At the DFT (r2SCAN) level, CoSi (cobalt monosilicide) [F4̄3m] shows a DOS near EF (about ±0.2 eV) of 0.460 states/eV per atom and an E − E(P213) of 1032 meV per atom.

At the DFT-PBEsol level, Zn₃SeTe₂ [P3m1] shows a mean atomic volume of 26.1 Å^3/atom.

At the rVV10 level, ZrMoS₄ [P2/m] shows a magnetic moment per atom of 0.11 Bohr magnetons per atom.

At the DFT-PBEsol level, zinc-blende ZnS [F-43m] (+3.6% shear strain between [001] and [110]) shows an average nearest-neighbor distance of 2.310 Å, a shortest bond length from Zn to its first coordination sphere of 2.310 Å and a longest Zn–neighbour distance in the first coordination sphere of 2.330 Å.

At the DFT-PBEsol level, perovskite-type rubidium niobate [Amm2] (-1.2% [001] uniaxial strain) shows an E(ε) − E(0) of 1.104 meV per atom and a uniaxial stress σ (positive in tension) of -1.931 GPa.

According to DFT-PBE, BaTiO3 [C2221] (+0.5% uniaxial strain along [001]) has a conduction-band effective mass of 0.85 m0. In experiments on BaTiO3 (P4mm), the electron mass is 6.5 m_e (n-type).

According to PBE+D3(BJ), MoSSe [P3m1] ((0001) in-plane biaxial strain of +0.5%) has an E(ε) − E(0) of 0.605 meV per atom and a mean in-plane stress σ∥ (positive = tensile) of 1.233 GPa.

At the DFT (LDA) level, ZrTaAlC [P6̄m2] shows a formation energy per atom of -0.68 eV atom⁻¹.

According to DFT-PBE, HfAlC₂ [R3̄m] has a mean atomic volume of 11.4 Å^3/atom.

At the r2SCAN+D3(BJ) level, W3MoSe2Te6 [Pm] (-3% biaxial strain in the (001) plane) shows a lattice constant a of 5.963 Å, a cell parameter along the b axis of 3.341 Å, a cell length c of 14.29 Å, a theoretical density of 9.162 g cm⁻³, an average nearest-neighbor distance of 2.661 Å and a shortest bond length from Te to its first coordination sphere of 2.688 Å.

According to GFN1-xTB (tight binding), In₂GaAlN₄ [Pm] ((010) in-plane biaxial strain of +2%) has an E(ε) − E(0) of 5.601 meV per atom and a mean in-plane stress σ∥ (positive = tensile) of 3.001 GPa.

At the B3LYP level, CdAs₂ (cadmium diarsenide) [I4₁22] ((001) in-plane biaxial strain of +1%) shows a calculated electronic band gap of 1.12 eV. Experiment gives unstrained CdAs2 (tetragonal, I4122) a band gap of 1.0 eV.

According to GFN1-xTB (tight binding), PbSi₁₁ [P3m1] has a calculated electronic band gap of 0.00 eV.

According to DFT (LDA), alpha-quartz SiO2 [P3221] has a mean atomic volume of 12.3 Å^3/atom. As measured, it has a volume of 12.58 Å³/atom (diffraction).

At the DFT-PBEsol level, BaSrHfTiO₆ [F4̄3m] shows a mean atomic volume of 13.1 Å^3/atom.

According to DFT-PBEsol, MnFePt₆ [P4/mmm] ((100) in-plane biaxial strain of -1.6%) has a cell length c of 7.612 Å, a theoretical density of 18.69 g cm⁻³, an average nearest-neighbor distance of 2.683 Å, a shortest bond length from Pt to its first coordination sphere of 2.674 Å, a longest Pt–neighbour distance in the first coordination sphere of 2.752 Å and an ε⊥ (normal to the (100) plane) of 1.793 %.

At the PET-MAD-S 1.6 (machine-learned potential) level, Zr₃Si₃N₈ [P6̄] shows a mean atomic volume of 13.6 Å^3/atom.

According to DFT-PBEsol, CoPtNi6 [P4/mmm] has a DOS near EF (about ±0.2 eV) of 1.434 states/eV per atom, a spin polarisation of the electronic states near the Fermi level of -70.88 % and a largest local magnetic moment (spin contribution) of 1.823 Bohr magnetons.

At the DFT-PBEsol level, Zr2AlN [P63/mmc] (-1% biaxial strain in the (0001) plane) shows a DOS near EF (about ±0.2 eV) of 0.391 states/eV per atom.

At the DFT-PBEsol level, Li₂Ag₃F₆ [C2/m] shows a mean atomic volume of 12.0 Å^3/atom.

According to PET-MAD-S 1.6 (machine-learned potential), rock salt silicon carbide (remark: doubtful: it includes the strain energy of another functional's geometry) has a formation energy per atom of 0.46 eV atom⁻¹. In experiments on SiC (F-43m), the formation enthalpy is -73.1 kJ/mol (give or take 0.033, at 298 K).

At the DFT-PBEsol level, Au₃CdPb [P3m1] (-1.5% [112̄0] uniaxial strain) shows a mean atomic volume of 21.5 Å^3/atom.

According to DFT-PBEsol, stumpflite (PtSb) has a DOS near EF (about ±0.2 eV) of 0.457 states/eV per atom, a mean Fermi velocity ⟨vF⟩ of 7.564 10⁵ m/s and a temperature of fusion (T_fus) of 1233 K. Experiment gives PtSb (P63/mmc) a melting point of 1319 K (incongruent).

According to DFT-PBE, Co3NiSi8 [R-3m] (-3% uniaxial strain along [1-100]) has a lattice constant a of 3.720 Å, a cell length c of 37.57 Å, a theoretical density of 4.990 g cm⁻³, an average nearest-neighbor distance of 2.293 Å, a shortest bond length from Co to its first coordination sphere of 2.279 Å and a longest Co–neighbour distance in the first coordination sphere of 2.341 Å.

According to DFT-PBEsol, ScN (scandium nitride) [Fm3̄m] (in the NbN lattice) has a DOS near EF (about ±0.2 eV) of 0.036 states/eV per atom.

According to DFT (LDA), Sc₂GeSiO₇ [Cm] (remark: doubtful) has a harmonic mean of the directional hole effective masses of 2.961 m0.

According to hybrid DFT (HSE06), WZ indium arsenide has a calculated electronic band gap of 0.19 eV. Experiment gives InAs (wurtzite, P63mc) a band gap of 0.48 eV (nanostructure, 10 K, polarized photocurrent spectroscopy).

According to SevenNet-0 (machine-learned potential), InP (indium phosphide) (remark: without LO-TO splitting) has an ω_max(Γ) of 274 cm^-1. Experimentally, it has a highest zone-centre phonon of 305 cm⁻¹ (zinc blende, single crystal, 300 K, Raman scattering).

At the DFT-PBEsol level, LiMnRhO₄ [Imma] (+2% strain along [100], no Poisson relaxation) shows a calculated electronic band gap of 0.41 eV.

At the vdW-DF level, WMo₃S₃Se₅ [P3m1] ((0001) in-plane biaxial strain of +3%) shows a calculated electronic band gap of 0.28 eV.

According to DFT-PBE, Mg₂CdFeO₄ [P4/mmm] has a DOS near EF (about ±0.2 eV) of 0.369 states/eV per atom, a spin polarisation of the electronic states near the Fermi level of -69.53 % and a largest local magnetic moment (spin contribution) of 2.740 Bohr magnetons.

According to DFT (r2SCAN), GeSc₂Se₂Te₂ [Imm2] ((001)-plane biaxial strain: -3%, cell clamped out of plane) has a calculated minimum direct band gap of 0.334 eV.